Simulation summary

Q: What does r2SCAN give for BaZnAsF (P4/nmm)?
A: The ΔE_f is -2.1 eV per atom.

Experiment gives CdF2 (Fm-3m) a band gap of 8.0 eV (cubic fluorite).
Q: What does HSE06 give for fluorite cadmium fluoride (Fm3̄m)?
A: The calculated band gap is 5.2 eV.

Q: What does r2SCAN give for SnZrGe (P4/nmm)?
A: The mass density is 7.29 g/cm3, the energy relative to competing phases is 191 meV per atom, the crystal binding energy relative to isolated atoms is 4.65 eV per atom and the D(E_F) is 0.58 per eV per atom.

Task: estimate the r2SCAN result for MgCaSe₂ (R3̄m).
Answer: V/N 23 Å3/atom

Q: What does r2SCAN+U+rVV10 give for Fe₉Si₁₂B₃O₄₀NH₈ (Cm)?
A: The bulk elastic modulus is 40 GPa.

Q: What does HSE06 give for MoWTe₄ (Pnma)?
A: The calculated band gap is 1.1 eV.

Q: What does r2SCAN give for CuW2O6 (R32)?
A: The G-modulus is 93 GPa and the E-modulus is 239 GPa.

When TaS2 (Fmm2) is measured, the volume is 35.06 Å³/atom (diffraction).
Q: What does optB88-vdW give for 3R-tantalum disulfide?
A: The V/N is 20 Å3/atom.

Task: estimate the r2SCAN result for Cd₄Mg₁₁Tl₂Te₁₆ (Cm).
Answer: mass density 4.63 g/cm3, energy relative to competing phases 42 meV per atom and crystal binding energy relative to isolated atoms 2.76 eV per atom

Task: estimate the r2SCAN+rVV10 result for BiSn (R3m).
Answer: mass density 7.39 g/cm3, energy relative to competing phases 60 meV per atom, crystal binding energy relative to isolated atoms 2.95 eV per atom and D(E_F) 0.07 per eV per atom

Task: estimate the r2SCAN+rVV10 result for AgAl3V2O10 (R-3m).
Answer: ΔE_f -2.6 eV per atom

Q: What does r2SCAN+rVV10 give for Ga₆PtK (P4/mmm)?
A: The calculated band gap is 0.0 eV.